Computed values

Q: What does r²SCAN give for NaBa$_{5}$Ir$_{4}$O$_{18}$ (space group P1)?
A: The incompressibility is 61 GPa.

Q: What does r²SCAN give for hexagonal dysprosium oxide?
A: The Pekar factor 1/ε$_{∞}$ − 1/ε_0 for hot-carrier cooling is 0.1864.

Q: What does RPBE give for the (001) surface of Cu3Se2 (space group P-421m)?
A: The ΔE_O (RPBE) is 2.28 eV.

In experiments on SnO2 (P42/mnm), the band gap is 3.6 eV (300 K, optical). In experiments on SnO2 (rutile, P42/mnm), the band gap is 3.7 eV (0 K).
Q: What does HSE06 give for SnO$_{2}$ (tin dioxide) (space group P$\bar{3}$m1)?
A: The calculated minimum direct band gap is 3.96 eV and the calculated band gap with SOC is 3.81 eV.

Q: What does HSE06 give for Cu2CdSnSe3S (space group Cm)?
A: The calculated minimum direct band gap is 0.74 eV.

Q: What does r²SCAN give for MgGa (space group I4$_{1}$/a)?
A: The volumetric mass density is 4.12 g/cc, the energy above the convex hull of competing phases is 8 meV/atom, the crystal binding energy relative to isolated atoms is 2.44 eV atom⁻¹ and the DOS at the Fermi level is 0.31 per eV per atom.

Q: What does r²SCAN give for Mn$_{5}$Rh$_{6}$Al (space group Cmmm)?
A: The net magnetization is 0.00 μB per atom.

Task: estimate the r²SCAN result for HfZrZn$_{2}$(1 1 0) (space group Fm$\bar{3}$m) (remark: on (110), next to Hf).
Answer: r2SCAN H$_{2}$O* dissociation barrier 0.32 eV and energy of the H$_{2}$O dissociation transition state with the r2SCAN functional -0.753 eV

Task: estimate the r²SCAN result for Fe$_{2}$NiB (space group I$\bar{4}$).
Answer: largest atomic magnetic moment 2.70 Bohr magnetons, μ_0M_s 1.68 T, abs((N_↑ − N_↓)/(N_↑ + N_↓)) at E$_{F}$ 53 % and energy gain of the FM state over the most stable alternative spin configuration 78 meV per magnetic atom

Task: estimate the r²SCAN result for LiTi$_{4}$N$_{5}$(0 0 1) (space group I4/m) (slab: large).
Answer: E$_{ads}$(F) from r2SCAN -1.284 eV

As measured, PtCu (hongshiite, R-3m) has a density of 15.75 g/cm³.
Q: What does r²SCAN give for PtCu (space group P4/mmm)?
A: The volumetric mass density is 15.93 g/cc, the energy above the convex hull of competing phases is 31 meV/atom, the crystal binding energy relative to isolated atoms is 4.94 eV atom⁻¹ and the DOS at the Fermi level is 0.79 per eV per atom.

Task: estimate the DD-RSH-CAM with spin-orbit coupling result for Ga2AlAsTe3 (space group P1).
Answer: calculated energy band gap 1.56 eV

Task: estimate the r²SCAN result for a neutral S vacancy in In3AsS2 (space group Immm) (S-rich).
Answer: formation enthalpy 2.00 eV

Task: estimate the r²SCAN result for TiAu$_{2}$ (space group I4/mmm).
Answer: largest atomic magnetic moment 0.65 Bohr magnetons, μ_0M_s 0.00 T, abs((N_↑ − N_↓)/(N_↑ + N_↓)) at E$_{F}$ 0.00 % and energy gain of the FM state over the most stable alternative spin configuration -18 meV per magnetic atom

Q: What does r²SCAN give for Ag2CO3 (space group P21/m)?
A: The shear modulus of elasticity is 17 GPa and the Young's modulus is 46 GPa.

Task: estimate the r²SCAN result for 1:2 ordered perovskite barium magnesium tantalate(10$\bar{1}$2).
Answer: surface formation energy 1.02 J/m^2

Task: estimate the r²SCAN result for Mg$_{15}$HgTe$_{8}$S$_{8}$(2 2 $\bar{1}$) (space group C2).
Answer: surface formation energy 0.47 J/m^2

Q: What does r2SCAN+U+rVV10 give for NiAsO$_{3}$ (space group P$\bar{3}$1m)?
A: The net magnetization is 0.00 μB per atom.

Task: estimate the PBEsol result for TiCr$_{3}$Ge$_{2}$C$_{2}$ (space group P3m1) (remark: the magnetic order is undecided).
Answer: net magnetization 0.00 μB per atom

Task: estimate the r²SCAN result for β-tantalum oxynitride (space group P2$_{1}$/c) (gap: G0W0, wavelength: 589, thickness: 500).
Answer: calculated Kane parameter E$_{p}$ for the transition across the lowest direct bandgap 0.45 eV

Q: What does PET-MAD, on structures that it relaxed and DFT didn't give for Ti$_{2}$In$_{2}$N(0001) (space group R$\bar{3}$m) (remark: on (0001), next to In)?
A: The energy barrier for dissociating gaseous H$_{2}$O on the surface from a machine learning force field (MLFF), with structures optimised by the same model is 0.87 eV, the H$_{2}$O dissociation barrier from the adsorbed state, with energies and relaxed structures from a machine-learned interatomic potential is 1.15 eV, the transition-state energy E$_{TS}$ for dissociative adsorption of H$_{2}$O (ML force field for both relaxation and energies) is 0.87 eV and the E$_{ads}$(dissociated H$_{2}$O, adjacent fragments, MLIP//MLIP) is 0.08 eV.

Task: estimate the r2SCAN+rVV10 result for Nb$_{3}$Ga (space group P4$_{2}$/n).
Answer: shear modulus of elasticity 54 GPa and Young's modulus 147 GPa

Q: What does r²SCAN give for the (331) surface of In2Ti2O7 (space group Fd-3m)?
A: The surface formation energy is 0.96 J/m^2.

Task: estimate the r²SCAN result for Hf$_{5}$Ga$_{3}$ (space group P6$_{3}$/mcm).
Answer: volumetric mass density 11.74 g/cc, crystal binding energy relative to isolated atoms 5.55 eV atom⁻¹ and DOS at the Fermi level 0.667 per eV per atom

Task: estimate the r²SCAN result for interstitial F in Ba3Nb16O23 (space group Cmmm).
Answer: single-atom fluorine binding energy in the host 1.87 eV, lattice volume expansion due to a single fluorine interstitial 11.1 Å³ and net spin moment change of the simulation cell after inserting one fluorine atom 0.00 Bohr magnetons

Task: estimate the r2SCAN+rVV10 result for CaRhBi2 (space group Cmcm).
Answer: incompressibility 73 GPa

Q: What does r²SCAN give for CaBe$_{2}$N$_{2}$ (space group P$\bar{3}$m1)?
A: The shear modulus of elasticity is 147 GPa and the Young's modulus is 340 GPa.

Q: What does r2SCAN+rVV10 give for Er2SiBr2 (space group P-3m1)?
A: The volumetric mass density is 6.27 g/cc and the energy above the convex hull of competing phases is -23 meV/atom.

Q: What does the study of adsorption in HSE06 (starting from r2SCAN's structures) give for the (211) surface of Zr3Ga2 (space group P4/mbm)?
A: The energy of hydrogen adsorption with the Heyd–Scuseria–Ernzerhof (HSE06) functional is -1.33 eV.

Q: What does r2SCAN, against HSE06's band edges give for Sc on Ti's site in Zn2Ti3O8 (space group P63mc)?
A: The defect donor level below the conduction band edge is 3.33 eV, the acceptor level position above E$_{v}$ is 0.71 eV and the deepest defect energy level (above the VBM or below the CBM, whichever is closer) is 0.71 eV.

Q: What does r2SCAN+U give for ZnMo$_{8}$O$_{10}$ (space group Cc)?
A: The net magnetization is 0.21 μB per atom.

Task: estimate the r²SCAN result for Au$_{2}$InGaO$_{4}$ (space group P$\bar{3}$m1).
Answer: net magnetization 0.00 μB per atom